Calculated properties

Compound & Space group & Case & Functional & Theoretical min. direct gap [eV] & observed \\
\hline
GaLiO2 & P4/mmm, No. 123 & ε_[001] = -1.6%, uniaxial & GW (G0W0@PBEsol) & 3.868 & GaLiO2 (Pna21): optical gap = 5.6 eV (at an unstated temperature, on a sample made by ion exchange) \\
Al2In2AsSb3 & Pmm2, No. 25 & biaxially strained by +1.6% in the (100) plane, cell otherwise fixed & HSE06 & 0.708 & - \\
GeSiN2O & P21, No. 4 & - & PBEsol & 3.580 & - \\
ordered Ge0.75Si0.25 & P3m1, No. 156 & - & PBE0 & 1.516 & - \\